Calculations on sanbornite (barium disilicate) with r²SCAN yield an E_form of -3.2 eV per atom. Experiment gives BaSi2O5 (Pnma) a formation enthalpy of -2553 kJ/mol (298 K, calorimetry).

With r²SCAN+rVV10, we obtain for Na4AgCl5 [I4/m] an incompressibility of 33 GPa.

Calculations on K2HgGeTe4 [I-42m] with r²SCAN yield a total magnetic moment per atom of 0.0 Bohr magnetons per atom.

With HSE06+D3, we obtain for BiInSe3 [R3m] an E_form of -0.5 eV per atom.

Calculations on AcAlO3 [Pm-3m] with r²SCAN yield an ε_∞ (r2SCAN) of 4.14.

With r²SCAN+rVV10, we obtain for Pr12Ni6Bi [Im-3] a ρ of 7.24 g/cm^3, an energy relative to competing phases of 3 meV atom⁻¹ and a DOS at the Fermi level of 1.06 per eV per atom.

With r²SCAN+U, we obtain for SrCrF4 [I4/mcm] an elastic shear modulus of 30 GPa and a modulus of elasticity of 79 GPa.

With G0W0 with spin-orbit coupling, we obtain for zinc-blende gallium phosphide [F-43m] a theoretical band gap E_g of 2.4 eV. Experimentally, it has a band gap of 2.27 eV.

Calculations on thallium antimony telluride (TlSbTe2) [R-3m] with r²SCAN with spin-orbit coupling yield a r²SCAN bandgap E_g with SOC of 0.06 eV.

With r²SCAN, we obtain for a neutral O vacancy in NaTa4O8 [Cm] (O-rich) a defect formation enthalpy ΔH_f of 6.1 eV.

With r²SCAN+rVV10, we obtain for Y4Cu3Bi8 [P-4m2] an E_form of -0.5 eV per atom.

With r²SCAN, we obtain for ScPt [Pnma] a minimum swap energy ΔE_swap over pairs of unlike atoms of 2.61 eV.